Computed values

* orthorhombic TiNiAs (Pnma): r2SCAN average volume per atom 14 Å^3/atom
* triclinic Ba(AsF6)F (P-1): r2SCAN average volume per atom 14 Å^3/atom
* ScSe5 (Cmcm): r²SCAN+rVV10 average volume per atom 26 Å^3/atom
* Li2HgPb5 (Cmcm): r2SCAN average volume per atom 26 Å^3/atom
* orthorhombic RbAuUTe3 (Cmcm): r²SCAN+rVV10 average volume per atom 33 Å^3/atom
* BaAl2As2O7 (R32): r2SCAN average volume per atom 16 Å^3/atom
* IrSbP (P21/c): r2SCAN average volume per atom 19 Å^3/atom
* ikunolite (Bi4S3): r²SCAN+rVV10 average volume per atom 28 Å^3/atom [observed: volume 27.83 Å³/atom (diffraction)]
* monoclinic holmium oxysulfate (C2/c): r2SCAN average volume per atom 12 Å^3/atom
* HgGa4As4S (R3m): r2SCAN average volume per atom 23 Å^3/atom
* MgAlO(PO4) (P21/c): r2SCAN average volume per atom 12 Å^3/atom
* triclinic Mg3Ti9O20 (P1): r²SCAN+U average volume per atom 12 Å^3/atom
* Cu2InGaSe4 (I-42m): r2SCAN average volume per atom 23 Å^3/atom
* rhombohedral stannous telluride (R3m): r²SCAN+rVV10 average volume per atom 32 Å^3/atom [observed: SnTe (Fm-3m): volume 31.45 Å³/atom (diffraction)]
* Ba3Fe2O5Te (P4/mmm): r2SCAN average volume per atom 18 Å^3/atom
* rhombohedral AgAsSe2 (R-3m): r2SCAN average volume per atom 21 Å^3/atom [observed: volume 22.54 Å³/atom (diffraction)]